First-principles data

When Sr$_3$YScAs$_4$ (P2$_1$/m, monoclinic) is calculated with r2SCAN, the E$_f$ is -1.47 eV atom⁻¹.
We ran r2SCAN on SrTiCu (P4mm, tetragonal) and found that its E$_f$ is 0.00 eV atom⁻¹.
We ran PBEsol on Ni$_3$Ga$_2$As (Pnma, orthorhombic) and found that its bulk modulus is 147 GPa.
We ran r2SCAN on NaLiNb$_2$O$_4$ (P$\bar{3}$m1, trigonal) and found that its atomic volume is 10.2 Å3/atom.
We ran r2SCAN on CsRb3Au4 (Pmm2) and found that its theoretical density is 6.59 g/cm^3, its decomposition energy ΔE$_d$ (compound minus competing phases) is 3 meV per atom and its E$_{coh}$ is 2.40 eV atom⁻¹.
We ran r2SCAN+U on CuAuCrO$_5$ (P2$_1$/m, monoclinic) and found that its maximum magnetic moment on an individual atom is 0.62 μB, its magnetization is 0.00 T, its abs(P(E$_F$)) is 0.00 % and its energy of the lowest non-ferromagnetic order relative to the ferromagnetic state is -6 meV per magnetic atom.
We ran r2SCAN on ZrReB$_4$ (Cmmm, orthorhombic) and found that its bulk modulus is 279 GPa.
We ran r2SCAN+rVV10 on InMoN$_2$ (C2/m, monoclinic) and found that its theoretical density is 7.96 g/cm^3, its decomposition energy ΔE$_d$ (compound minus competing phases) is 49 meV per atom, its E$_{coh}$ is 4.94 eV atom⁻¹ and its DOS at E$_F$ is 0.09 per eV per atom.
We ran r2SCAN on CoB (R-3m) and found that its atomic volume is 8.3 Å3/atom. As measured, CoB (Pnma) has a volume of 7.86 Å³/atom (diffraction).
We ran r2SCAN on Ni$_9$Ge (Cmmm, orthorhombic) and found that its E$_f$ is -0.07 eV atom⁻¹.
When MoTeSe (Cm, monoclinic) is calculated with r2SCAN+rVV10, the theoretical density is 7.19 g/cm^3, the decomposition energy ΔE$_d$ (compound minus competing phases) is 12 meV per atom and the E$_{coh}$ is 4.25 eV atom⁻¹.
We ran r2SCAN on Ti6Cr6SnGe5 (P-62m) and found that its theoretical density is 6.36 g/cm^3, its decomposition energy ΔE$_d$ (compound minus competing phases) is 88 meV per atom, its E$_{coh}$ is 4.34 eV atom⁻¹ and its DOS at E$_F$ is 0.45 per eV per atom.
We ran PBEsol+DMFT at 600 K with a fixed double counting, paramagnetic on Mn$_3$Al$_{10}$ (P6$_3$/mmc, hexagonal) (double counting: fixed, bands: pbesol, kelvin: 600) and found that its band gap of the paramagnetic state from DMFT is 0.0 eV, its mass enhancement m*/m from DFT+DMFT is 2.22, its γ per formula unit (DMFT) is 72.5 mJ/(mol K²), its DMFT long-time local moment along one axis in the paramagnetic state, maximum over sites is 1.07 μB and its maximum root-mean-square z component of the instantaneous local moment in DMFT is 2.18 μB.
We ran PBEsol on TiV (Pm-3m) and found that its total magnetic moment per atom is 0.00 μ_B/atom.
When the (11$\bar{1}$) face of Fe$_3$ReO$_8$ (P1, triclinic) is calculated with r2SCAN (remark: may be polar), the specific surface energy is 0.39 J/m^2.
We ran r2SCAN on ErMn2Ge2 (I4/mmm) and found that its atomic volume is 17.7 Å3/atom.